DFT results

In<sub>2</sub>ScGaZn<sub>2</sub>O<sub>8</sub> in #6 was studied in DFT (LDA), where its calculated bandgap equals 1.6 eV. the ScCuTe<sub>2</sub>(11-20) surface in #156 (4.2 Å slab) was studied in DFT (r2SCAN), where its calculated bandgap equals 1.3 eV. Within DFT-PBE, the (100) surface of Hf3CN2 in C2/m (9.7 Å film) is found to have a calculated bandgap of 0.0 eV. A 2D slab of Ga<sub>4</sub>Se<sub>3</sub>S in #8 (layer count 4) was studied in HSE06@PBE, where its calculated bandgap equals 2.1 eV. When bulk TiO2 (rutile, P42/mnm) is measured, the band gap is 3.03 eV. Within HSEsol, the (001) surface of rutile TiO2 in P42/mnm (4.5 Å film) is found to have a calculated bandgap of 2.9 eV. the CdHgTe<sub>2</sub>(11-20) surface in #160 (9.4 Å slab) was studied in DFT-PBEsol, where its calculated bandgap equals 1.0 eV. Experimentally, NaTaO3 (perovskite) has a band gap of 4.0 eV (approximate value). Within DFT (LDA), NaTaO<sub>3</sub> (sodium tantalate) in #148 is found to have a calculated bandgap of 4.6 eV. Measurements on bulk GaSb (sphalerite, F-43m) find a band gap of 0.68 eV (298 K). The (110) face of GaSb (gallium antimonide) (11.0 Å slab) was studied in PBE+D3(BJ), where its calculated bandgap equals 0.4 eV. ZrPI in P3m1 was studied in hybrid DFT (HSE06), where its calculated bandgap equals 2.1 eV. Measurements on Au (phase not stated) find a band gap of 0 eV (a metal, no gap). Within RPBE, 4H-Au in P63/mmc is found to have a calculated bandgap of 0.0 eV. Within DFT-PBEsol, Ni<sub>2</sub>GeSi in #4 is found to have a calculated bandgap of 0.0 eV. SnSi<sub>3</sub>C<sub>4</sub> in #215 was studied in DFT-PBE, where its calculated bandgap equals 1.7 eV. Within HSEsol, a 2D slab of In<sub>2</sub>SeS in #164 (1-layer) is found to have a calculated bandgap of 2.6 eV. Within DFT (LDA), a 2D slab of TiSnF<sub>8</sub> in #65 (layer count 2) is found to have a calculated bandgap of 3.7 eV. The (100) surface of Ag2CuAl in I-4m2 (5.7 Å film) was studied in DFT-PBEsol, where its calculated bandgap equals 0.0 eV. Within DFT (LDA), TaNbAs<sub>2</sub>O<sub>10</sub> in #99 is found to have a calculated bandgap of 2.9 eV. The (001) face of NiP (nickel monophosphide) in #61 (8.9 Å slab) was studied in DFT-PBEsol, where its calculated bandgap equals 0.0 eV. ZnTlAlO<sub>4</sub> in #160 was studied in HSE06@PBE, where its calculated bandgap equals 2.4 eV. PtGa4 in Ccce was studied in DFT-PBEsol, where its calculated bandgap equals 0.0 eV. A 2D slab of HfZr<sub>2</sub>S<sub>6</sub> in #12 (layer count 2) was studied in rev-vdW-DF2, where its calculated bandgap equals 1.0 eV. Hf3ZrSe8 in P-3m1 was studied in HSE06@PBE, where its calculated bandgap equals 0.9 eV. K<sub>3</sub>NaTe<sub>2</sub>O<sub>6</sub> in #147 was studied in DFT-PBEsol, where its calculated bandgap equals 3.5 eV. In experiments on bulk TaP (I41md), the band gap is 0 eV (metallic, no gap). Within SCAN, the (11-20) face of TaP (tantalum phosphide) in #187 (9.9 Å slab) is found to have a calculated bandgap of 0.0 eV. A (110)-oriented slab of MnRh (around 8 Å in thickness) was studied in revPBE, where its calculated bandgap equals 0.0 eV.